FeInLa2O6 in R-3, #148, fixed La2GaFeO6 cell | HSE | maximum local spin moment: 4.116 Bohr magnetons
Na2V2Br5Cl in Amm2 | vdW-DF2 (remark: not the ground state) | maximum local spin moment: 2.626 Bohr magnetons
CaCuF6 in R-3, #148, +1.6% isotropic strain within the (0001) plane | HSE | maximum local spin moment: 0.579 Bohr magnetons
IrNiSnTi in I-4m2, #119, fixed TiIrRhSn cell | AM05 | maximum local spin moment: 0.401 Bohr magnetons
Cs2F5Mo in P4/mmm, #123, +1.5% isotropic strain within the (001) plane | HSE (remark: not the ground state) | maximum local spin moment: 1.969 Bohr magnetons | strain-induced change in total energy: 1.124 meV atom⁻¹ | mean biaxial stress (tension positive): 0.481 GPa
CeIrSi3 in I4mm, #107 | PBEsol+U+SOC (remark: doubtful) | maximum local spin moment: 0.133 Bohr magnetons
trirutile nickel tantalate | MGGAC | maximum local spin moment: 1.723 Bohr magnetons; vs lab value: ordered moment = 1.93 μB (tri-rutile, for Ni, 2 K, neutron powder diffraction)
Br4O4Sc3V in Fmm2, #42 | HSE06+D3(BJ) | maximum local spin moment: 1.873 Bohr magnetons
Ba2Er2O5 in C2/m, #12, +1.5% isotropic strain within the (010) plane | r²SCAN | maximum local spin moment: 2.927 Bohr magnetons
Ba2LaO6Ru in R-3, #148, -2% [11-20] uniaxial strain | HSE (remark: not the ground state) | maximum local spin moment: 1.882 Bohr magnetons | strain-induced change in total energy: 0.517 meV atom⁻¹ | uniaxial normal stress (compression negative): -1.193 GPa; vs lab value: unstrained Ba2LaO6Ru (P-1): ordered moment = 1.96 μB (powder, for Ru, neutron diffraction)
K3La2S6Tb in C2/m, #12 | LDA+U | maximum local spin moment: 5.904 Bohr magnetons
Mn2S6Sn in P-3m1, #164 | r2SCAN+rVV10 | maximum local spin moment: 3.262 Bohr magnetons
ordered RbVBr2.5Cl0.5 in Amm2, #38 | HSE (remark: not the ground state) | maximum local spin moment: 2.641 Bohr magnetons
FeGa2Se4 in I-4 | HSE | maximum local spin moment: 3.483 Bohr magnetons
La2MnO4 in I4/mmm, #139 | AM05+U | maximum local spin moment: 4.397 Bohr magnetons
AlF5Fe in Immm, #71 | AM05+U | maximum local spin moment: 3.806 Bohr magnetons
CrF6Sr in P312, #149, fixed SrMoF6 cell | rSCAN | maximum local spin moment: 1.931 Bohr magnetons
CaO4Ru in I41/a, #88, (001) in-plane biaxial strain of +1%, no out-of-plane cell relaxation | r²SCAN | maximum local spin moment: 0.906 Bohr magnetons | strain-induced change in total energy: 1.697 meV atom⁻¹ | mean biaxial stress (tension positive): 2.054 GPa
vanadium ditelluride in P-6m2, #187, -1% isotropic strain within the (0001) plane | r²SCAN | maximum local spin moment: 1.160 Bohr magnetons
CrGa2S4 in P-3m1, #164, -0.75% isotropic strain within the (0001) plane | HSE | maximum local spin moment: 3.675 Bohr magnetons
Ba2O6RuZn in Fm-3m, #225 | HSE (remark: not the ground state) | maximum local spin moment: 1.139 Bohr magnetons
CuC4N2H4Cl2 in C2/m, at 1.5 GPa | rVV10 | maximum local spin moment: 0.541 Bohr magnetons
AgAlNi2O4 in I-42m, #121, (110) in-plane biaxial strain of +2.4%, no out-of-plane cell relaxation | r2SCAN+rVV10 | maximum local spin moment: 1.646 Bohr magnetons | strain-induced change in total energy: -38.23 meV atom⁻¹ | mean biaxial stress (tension positive): 2.815 GPa
MnZnCl2 in C2/m, on the lattice of MnHgCl2 | HISS | maximum local spin moment: 4.650 Bohr magnetons